{"compound": "SC16 GaAs", "system": "Li-for-Ga substitution, 1/32 substitution", "method": "DFT (r2SCAN)", "a-axis length [Å]": 6.955, "average distance from the dopant site to its 4 nearest neighbors [Å]": 2.565, "ΔV_atom/V_atom [%]": -0.319}
{"compound": "intermetallic PtAg", "space_group": "P-3m1", "system": "(10-10) slab, d_slab = 9.6 Å", "method": "N12", "remark": "doubtful: the cells may differ in a second way, such as a distortion that only some of them made, so their differences needn't come from the stated change", "average DOS within approximately ±0.2 eV of the Fermi level [states/eV per atom]": 0.765}
{"compound": "Ti4N2PSb", "space_group": "P-6m2", "system": "neutral Sb-site vacancy, 32-atom cell, chemical potentials of the pure elements", "method": "optB88-vdW", "remark": "doubtful: it includes the strain energy of another functional's geometry", "energy of formation [eV]": 0.5}
{"compound": "ZrSnS3Se", "space_group": "P1", "method": "r²SCAN-L", "average DOS within approximately ±0.4 eV of the Fermi level [states/eV per atom]": 0.139}
{"compound": "Y2RhSi2", "system": "(100) film, about 13 Å thick (on the ordered crystal's own axes), with Sc for the outermost Y", "method": "N12", "average DOS within approximately ±0.2 eV of the Fermi level [states/eV per atom]": 0.687}
{"compound": "rock-salt ScS", "system": "Bi-for-Sc substitution, 1/27 substitution", "method": "DFT-PBEsol", "average DOS within approximately ±0.4 eV of the Fermi level [states/eV per atom]": 0.457}
{"compound": "Zn3Ga2Ge3N8", "space_group": "P-4", "system": "neutral Ga-site vacancy (site 2 of 2), 32-atom supercell", "method": "r²SCAN+D3(BJ)", "net magnetic moment of the simulation cell (spin only) [μB]": 2.979, "maximum local spin moment [μB]": 0.447}
{"compound": "alpha-Ga4GeO8", "system": "Mo-for-Ga substitution (4-fold site), 12.5% Mo-doped", "method": "hybrid DFT (HSE06)", "remark": "doubtful: the cells may differ in a second way, such as a distortion that only some of them made, so their differences needn't come from the stated change", "theoretical max. energy gap near E_F [eV]": 1.900, "theoretical E_LUMO − E_HOMO [eV]": 1.071, "net magnetic moment of the simulation cell (spin only) [μB]": 3, "maximum local spin moment [μB]": 1.808}
{"compound": "Au2ZnAt4", "space_group": "I-42m", "method": "DFT-PBEsol", "remark": "without LO-TO splitting", "maximum zone-center phonon frequency (no LO-TO splitting) [cm^-1]": 158}
{"compound": "Al5P4Sb", "space_group": "I-4", "system": "(100) surface, 4.4 Å film", "method": "rev-vdW-DF2", "theoretical bandgap [eV]": 0.2}
{"compound": "intermetallic Ir4Co", "system": "(0001) film, t_film ≈ 11 Å, surface ∥ parent {111}_cubic, outermost Ir → Rh", "method": "DFT (LDA)", "vacuum work function [eV]": 5.5}
{"compound": "cadmium oxide (CdO)", "space_group": "I4/m", "system": "(1 0 0) slab, d_slab = 9.0 Å", "method": "vdW-DF3-opt2", "E_vac − E_VBM [eV]": 5.3}
{"compound": "intermetallic V7W2Mo2", "space_group": "C2/m", "system": "(0 0 1) slab, d_slab = 5.7 Å", "method": "hybrid DFT (HSE06)", "theoretical bandgap [eV]": 0.0}
{"compound": "Sc4ZrN5", "space_group": "Immm", "method": "PET-MAD-S 1.6 (machine-learned potential)", "ΔE_f [eV atom⁻¹]": -2.2}
{"compound": "cesium rubidium silver telluride (CsRbAg6Te4)", "space_group": "C2/m", "method": "DFT-PBEsol", "electron effective mass m* [m_e]": 0.66}
{"compound": "VOF", "space_group": "P4_12_12", "system": "(0 0 1) slab, d_slab = 4.6 Å", "method": "HSE12", "magnetization M [μ_B/atom]": 0.7}
{"compound": "Li2SO4", "space_group": "Cmcm", "method": "r²SCANh", "theoretical max. energy gap near E_F [eV]": 8.054, "theoretical E_LUMO − E_HOMO [eV]": 8.054}
{"compound": "Zn2SSe", "space_group": "P1", "system": "neutral Se-on-S antisite (site 2 of 3), 36-atom cell, from the pure elements", "method": "r²SCAN+D4", "remark": "doubtful: it includes the strain energy of another functional's geometry", "energy of formation [eV]": 0.3}
{"compound": "KPF6", "space_group": "R-3", "system": "(11-20) surface, 11.0 Å film", "method": "hybrid DFT (HSE06)", "remark": "doubtful", "theoretical minimum direct band gap [eV]": 9.572}
{"compound": "rubidium potassium manganese chloride (RbKMn2Cl6)", "space_group": "Cmmm", "method": "BLYP", "electron effective mass m* [m_e]": 1.64}
{"compound": "hexagonal WSi2", "space_group": "P6222", "method": "PET-OMAD-S (machine-learned potential)", "elastic stiffness coefficient c44 [GPa]": 126.7, "VRH Poisson's ratio": 0.239, "longitudinal sound speed in the polycrystalline material [km/s]": 6.306, "v_t (polycrystal) [km/s]": 3.693, "Debye temperature derived from elastic moduli [K]": 514.2, "experimental value": "WSi2 (I4/mmm): Poisson's ratio 0.15 (single crystal, ultrasonic pulse echo at room temperature), Debye temperature 625 K (single crystal, from elastic constants, from pulse-echo elastic constants at room temperature)"}
{"compound": "Na2ScO6I", "space_group": "R-3", "system": "(11-20) slab, d_slab = 8.2 Å", "method": "hybrid DFT (HSE06)", "theoretical minimum direct band gap [eV]": 2.527}
{"compound": "IrIn2", "space_group": "I4/mcm", "system": "(101) surface, 12.8 Å film", "method": "GAM", "average DOS within approximately ±0.2 eV of the Fermi level [states/eV per atom]": 0.501}
{"compound": "Pd2CuIn", "space_group": "I4/mmm", "system": "(100) surface, 8.1 Å film", "method": "DFT (r2SCAN)", "theoretical bandgap [eV]": 0.0}